Calculated properties

Task: estimate the HSE06 result for Mg2Zn3HgO6 (space group C2) (remark: doubtful: the cell and its end members may not have kept one structure).
Answer: energy of mixing ΔE_mix (reference states: Mg5HgO6 and Zn5HgO6, both in space group C2/m) -3.127 meV/atom

Q: What does r²SCAN give for Ag1 Al1 Br6 Rb2 (space group Fm-3m)?
A: The V/N is 30.5 Å³/atom.

Task: estimate the r2SCAN+D3(BJ) result for Hf2 Se3 Ta1 Te3 (space group P3m1).
Answer: ΔHf -1.02 eV/atom

Task: estimate the HSE06 result for As1 I1 Ra2 (space group R-3m) (uniaxial [11-20] strain of -2%).
Answer: computed energy gap 1.86 eV

Task: estimate the SevenNet-0+D3(BJ) (machine-learned potential) result for In3Ga3SSe5 (space group Cm) (+1% biaxial strain in the (001) plane).
Answer: lowest ω_opt(Γ) (< 0 if imaginary) 34.38 cm-1

Q: What does MS-PBEl give for silver gallium selenide (space group P3m1)?
A: The density of states within about 0.2 eV of the Fermi energy is 0.206 states/eV per atom and the average Fermi velocity is 2.103 10⁵ m/s.

Q: What does MACE-MPA-0 (machine-learned potential) give for La2Ni2AsP (space group P-6m2)?
A: The arithmetic mean of the Voigt and Reuss shear moduli is 44.43 GPa, the E_VRH is 115.5 GPa, the C11 is 163.5 GPa, the C12 is 74.35 GPa, the C13 is 58.72 GPa and the C33 is 154.3 GPa.

Q: What does GGA-PBEsol give for Ag1 F6 Te1 (space group Fm-3m)?
A: The density of states within about 0.2 eV of the Fermi energy is 0.161 states/eV per atom, the arithmetic mean of the Voigt and Reuss shear moduli is 11.53 GPa, the E_VRH is 31.94 GPa, the C11 is 92.28 GPa, the C12 is 23.17 GPa and the C44 is 4.32 GPa.

Q: What does HSE06 give for Ba2 La1 O6 Ru1 (space group R-3) (remark: not the ground state; doubtful: differences from other cells or methods may come from unequal k-meshes, smearings or other settings)?
A: The largest single-site spin moment (m_max) is 1.689 μ_B.
In the lab, Ba2 La1 O6 Ru1 (P-1) shows an ordered moment of 1.96 μB (powder, for Ru, neutron diffraction).

Q: What does SevenNet-0 (machine-learned potential) give for Co8 Pd1 (space group I4/mmm) (+3% (001) biaxial strain, out-of-plane dimension fixed)?
A: The lowest ω_opt(Γ) (< 0 if imaginary) is 84.35 cm-1.

Task: estimate the r²SCAN result for lutetium orthovanadate (space group I4_1/a) (lattice fixed to that of ScVO4).
Answer: mean nearest-neighbor separation 1.794 angstrom and average distance from the Lu site to its 8 nearest neighbors 2.244 angstrom

Task: estimate the MACE-MPA-0+D3(BJ) (machine-learned potential) result for SiGe3S8 (space group I-42m).
Answer: ΔHf -0.45 eV/atom

Task: estimate the rSCAN result for Ag1 Ga2 Ti1 (space group P4/mmm).
Answer: ΔHf -0.30 eV/atom

Q: What does GW (G0W0 from r2SCAN) give for Be2 Cd2 Se3 Te1 (space group Pm)?
A: The computed energy gap is 1.81 eV.

Q: What does HSE06 give for Ba2 Cu1 Ni1 O4 (space group C2/m) (-3% (001) biaxial strain, out-of-plane dimension fixed)?
A: The net spin moment is 0.12 μB per atom.

Task: estimate the SOGGA result for HfV2TaC4 (space group Pmm2) (on the lattice of TiV2TaC4).
Answer: density of states within about 0.2 eV of the Fermi energy 0.390 states/eV per atom